{"compound": "H-phase Ti2AlN", "system": "[1-100] axis strained uniaxially by +1%", "method": "DFT (r2SCAN)", "lattice constant c [Å]": 13.57, "density [g/cm³]": 4.319, "mean distance to the nearest neighbour [Å]": 2.263, "shortest distance from Ti to its first shell of neighbours [Å]": 2.077, "longest distance from Ti to its first shell of neighbours [Å]": 2.088, "mean transverse strain [%]": -0.201, "measured": "unstrained Ti2AlN (211 MAX phase, P63/mmc): a = 2.989, c = 13.614 Å; unstrained Ti2AlN (H phase, P63/mmc): density 4.31 g/cm³ (298 K, from X-ray lattice parameters)"}
{"compound": "Cs2PoBrCl5", "space_group": "I4mm", "system": "+1% (100) biaxial strain", "method": "DFT (r2SCAN)", "lattice constant c [Å]": 10.80, "density [g/cm³]": 3.856, "mean distance to the nearest neighbour [Å]": 2.893, "shortest distance from Cl to its first shell of neighbours [Å]": 2.615, "longest distance from Cl to its first shell of neighbours [Å]": 2.619, "strain normal to the (100) plane [%]": -0.601}
{"compound": "Si2CGe", "space_group": "P-4m2", "system": "[100] axis strained uniaxially by -0.5%", "method": "DFT (r2SCAN)", "lattice constant c [Å]": 9.951, "density [g/cm³]": 3.887, "mean distance to the nearest neighbour [Å]": 2.106, "shortest distance from Ge to its first shell of neighbours [Å]": 2.287, "longest distance from Ge to its first shell of neighbours [Å]": 2.303, "mean transverse strain [%]": 0.108}
{"compound": "2H-tungsten diselenide", "space_group": "P63/mmc", "system": "[11-20] axis strained uniaxially by +3%", "method": "r2SCAN+D3(BJ)", "lattice constant c [Å]": 13.01, "density [g/cm³]": 9.045, "mean distance to the nearest neighbour [Å]": 2.522, "shortest distance from Se to its first shell of neighbours [Å]": 2.522, "longest distance from Se to its first shell of neighbours [Å]": 2.547, "mean transverse strain [%]": -0.575, "measured": "unstrained WSe2 (2H, P63/mmc): c = 12.95 Å (X-ray diffraction); unstrained WSe2 (hexagonal, P63/mmc): density 9 g/cm³"}
{"compound": "tetragonal lead titanate", "space_group": "P4mm", "system": "[100] axis strained uniaxially by -3.6%", "method": "DFT (r2SCAN)", "remark": "doubtful: two programs disagree under PBEsol", "lattice constant c [Å]": 4.623, "measured": "unstrained PbTiO3 (P4mm): a = 3.904, c = 4.157 Å (295 K, experimental ambient value quoted from Joseph et al.)"}
{"compound": "Li2HgSnTe4", "space_group": "I-42m", "method": "DFT (r2SCAN)", "remark": "doubtful: two programs disagree under PBEsol", "lattice constant c [Å]": 12.88}
{"compound": "MgCdZnS3", "space_group": "R3m", "system": "[11-20] axis strained uniaxially by -1%", "method": "DFT (r2SCAN)", "lattice constant c [Å]": 29.53, "density [g/cm³]": 3.681, "mean distance to the nearest neighbour [Å]": 2.407, "shortest distance from Cd to its first shell of neighbours [Å]": 2.506, "longest distance from Cd to its first shell of neighbours [Å]": 2.536, "mean transverse strain [%]": 0.323}
{"compound": "CoPt4Ni", "space_group": "P4/mmm", "system": "[100] axis strained uniaxially by +1.5%", "method": "DFT (PBEsol)", "lattice constant c [Å]": 11.12, "density [g/cm³]": 18.14, "mean distance to the nearest neighbour [Å]": 2.598, "shortest distance from Co to its first shell of neighbours [Å]": 2.605, "longest distance from Co to its first shell of neighbours [Å]": 2.741, "mean transverse strain [%]": -0.465}